When KScTi₂O₆ (Amm2) is calculated with SevenNet-l3i5 (machine-learned potential), the softest optical mode frequency at q = 0 (negative if unstable) is -90.04 cm^-1. When CuPt-ordered InAs₀.₅Sb₀.₅ (R3m) is calculated with MACE-MPA-0 (machine-learned potential), the formation energy from the elements is -0.16 eV per atom. Measurements on FeSe (P63/mmc) find a volume of 17.06 Å³/atom (diffraction). We ran revPBE on FeSe (iron monoselenide) (P6₃/mmc) (moments aligned ferromagnetically) (remark: doubtful) and found that its cell volume per atom is 16.6 Å³ per atom. We ran PBEsol on chalcopyrite BeSnAs₂ (uniaxial [110] strain of +0.5%) (remark: without LO-TO splitting) and found that its maximum zone-center phonon frequency (no LO-TO splitting) is 530 cm^-1. We ran r2SCAN+rVV10 on InGaNAs (P3m1) and found that its computed electronic band gap is 0.00 eV. When InSb (Pmmn) (-0.5% biaxial strain in the (100) plane) is calculated with MACE-MPA-0 (machine-learned potential), the E_strain is 0.202 meV per atom and the half-trace of the in-plane stress tensor (compression negative) is -0.232 GPa. When Y₃Sc₂GaN₆ (P3m1) is calculated with r2SCAN, the formation energy from the elements is -1.71 eV per atom. We ran PBEsol on FeCoPtNi (Pmmm) (uniaxial [010] strain of -1%) and found that its highest spin moment of any atom is 2.841 μB, its E_strain is 0.698 meV per atom and its uniaxial stress (tension positive) is -1.747 GPa. We ran r2SCAN on Al₂NP (P3m1) and found that its bulk modulus K is 123 GPa. We ran r2SCAN on Nb3Al5 (Pmmm) and found that its cell volume per atom is 16.2 Å³ per atom. When ZrPtSi (Pnma) is measured, the volume is 16.17 Å³/atom (295 K, diffraction). When ZrPtSi (Pnma) is calculated with r2SCAN, the cell volume per atom is 16.4 Å³ per atom. We ran PBE on ordered Si₀.₅Ge₀.₅ (Pm) (ε = +1.6% along [010], all other strain components zero) and found that its E_strain is 2.531 meV per atom and its uniaxial stress (tension positive) is 2.345 GPa. We ran PBEsol on YZnNi₄ (Cmmm) and found that its cell volume per atom is 13.5 Å³ per atom. We ran RPBE on BaSi₂ (barium silicide) (P6/mmm) (at p = 0.5 GPa) and found that its D(E) averaged from about 0.2 eV below to about 0.2 eV above EF is 0.650 states/eV per atom. In experiments on BaH2 (distorted PbCl2 type, Pnma), the formation enthalpy is -40.9 kcal/mol. When hexagonal barium dihydride is calculated with PBE+D3(BJ) (remark: doubtful: it includes the strain energy of another functional's geometry), the formation energy from the elements is -0.55 eV per atom. When BaCaZr₂O₆ (Pmm2) is calculated with rigid-ion Morse (force field), the softest optical mode frequency at q = 0 (negative if unstable) is 87.82 cm^-1. We ran r2SCAN on fluorite-type cobalt disilicide (-2% (001) biaxial strain) and found that its D(E) averaged from about 0.2 eV below to about 0.2 eV above EF is 0.322 states/eV per atom, its average vF is 7.790 10⁵ m/s, its E_strain is 7.378 meV per atom and its half-trace of the in-plane stress tensor (compression negative) is -4.748 GPa. We ran r2SCAN on Ga₅ScN₆ (R3) (at the lattice parameters of Ga₅AlN₆) and found that its mh* (harmonic average over directions) is 0.635 mₑ. We ran r2SCAN+rVV10 on LaScAl₂O₆ (I4̄2m) and found that its computed direct band gap is 3.464 eV. When LaRu₃Si₂ (P6/mmm) is calculated with PBE, the D(E) averaged from about 0.2 eV below to about 0.2 eV above EF is 0.873 states/eV per atom. We ran GFN1-xTB (tight binding) on GeSi7 (R3m) (+3% uniaxial strain along [0001], other dimensions held) (remark: doubtful: the gap is so narrow that the bands may be inverted) and found that its mh* (harmonic average over directions) is 0.297 mₑ. When Al4P2AsSb (P-42m) (-2.4% uniaxial strain along [110]) is calculated with PBE, the softest optical mode frequency at q = 0 (negative if unstable) is 85.44 cm^-1. Measurements on HgTe (F-43m) find a volume of 33.85 Å³/atom (diffraction). We ran PBEsol on rock-salt mercury(II) telluride and found that its cell volume per atom is 27.1 Å³ per atom. When Co3Al2GeO8 (Imm2) (-2.25% uniaxial strain along [100]) is calculated with PBEsol, the highest spin moment of any atom is 2.193 μB, the E_strain is 3.002 meV per atom and the uniaxial stress (tension positive) is -4.639 GPa.